Simulation summary

PBEsol+DMFT predicts that a Cr₄S₈Sn(001) slab (space group #216) (10.0 Å thick) has a maximum long-time d-shell magnetic moment in the paramagnetic phase of 3.101 Bohr magnetons and a maximum equal-time d-shell moment of 3.327 Bohr magnetons.

HSEsol predicts that a lanthanum niobate(110) slab (space group #36) (7.6 Å thick) has a theoretical band-gap energy of 4.96 eV. In the lab, bulk LaNbO4 (monoclinic fergusonite, C2/c) shows a band gap of 4.35 eV (powder, UV-vis diffuse reflectance).

r²SCAN gives a neutral nickel-on-platinum antisite (site 3 of 3) in Ga₃La₂NiPt₄ (space group #115) (supercell of 30 atoms) an average outward relaxation of the first-neighbor shell around the defect of -0.190 angstrom and a maximum host-atom displacement of 0.301 angstrom.

HSE predicts that silicon-site lead in stannite Cu₂HgSiTe₄ (1-in-4 replacement) (remark: doubtful: it includes the strain energy of another functional's geometry) has a substitutional energy of 0.45 eV.

GGA-PBEsol predicts that the (10-10) surface of Mg3PtAl3Ge2 (space group P-62m) (5.8 Å film) has a WF of 4.15 eV.

GGA-PBEsol gives Nb11W (space group Immm) a Debye temperature from elastic constants of 240.5 K.

r²SCAN predicts that gallium-site germanium in Ga₂InMg₉ (space group #123) (25% Ge-doped) has an average bond length at the dopant site (12 nearest neighbors) of 3.057 angstrom and a relative variation of the volume per atom of -0.367 %.

GGA-PBEsol gives CuHf₂NaSe₅ (space group #11) a theoretical widest gap in the density of states around E_F of 0.349 eV and a theoretical energy gap between occupied and unoccupied states of 0.349 eV.